[DFT-HSE06] Na3As-type Na3Sb: calculated smallest direct gap = 1.062 eV; vs expt.: band gap 1.1 eV (α)
[B3LYP] Al2GaN3 [Cmc2_1]: calculated smallest direct gap = 5.093 eV; vs expt.: Al2GaN3 (alloy, P63mc): band gap 4.87 eV (film, optical transmittance and reflectance)
[HSE06@PBE] ordered MoSe1.5Te0.5 [P3m1], (0001) biaxial strain, ε = +2.4%: calculated smallest direct gap = 1.140 eV; vs expt.: MoSe1.5Te0.5 (alloy, P63/mmc): optical gap 1.42 eV (1 layer, photoluminescence peak)
[HSE06@PBE] SnCO4 [C2]: calculated smallest direct gap = 4.068 eV
[DFT-PBEsol] B2NP [P-4m2]: calculated smallest direct gap = 0.281 eV
[DFT-PBE] TaVO5 [Pm], at 20 GPa (remark: doubtful): calculated smallest direct gap = 1.465 eV
[DFT-HSE06] PtS2, isolated sheet: calculated smallest direct gap = 2.849 eV
[PBE0@PBE] Li4NH [I4_1/a], (100) biaxial strain, ε = +1%: calculated smallest direct gap = 4.056 eV